Simulation summary

Q: What does HSE give for alpha-GdB3O6?
A: The calculated largest eigenvalue gap in the neighborhood of the Fermi level is 7.461 eV, the calculated gap between the highest occupied and lowest unoccupied levels is 7.461 eV and the highest spin moment of any atom is 6.848 Bohr magnetons.

Task: estimate the HSE06@PBE result for the neutral point defect Va(C) (site 1 of 3) in moissanite-6H (SiC) (periodic cell with 48 atoms).
Answer: calculated largest eigenvalue gap in the neighborhood of the Fermi level 1.423 eV and calculated gap between the highest occupied and lowest unoccupied levels 0.403 eV
Experiment gives undoped SiC (6H, P63mc) a band gap of 3.0 eV (UV-Vis-NIR transmission).